compound, space group, functional, volume [Å³/atom], experiment
CsCd(CO3)2, C2/c, r2SCAN, 15.3, -
Cs2ThMo3O12, Pnnm, r2SCAN, 19.4, "volume 19.08 Å³/atom (293 K, diffraction)"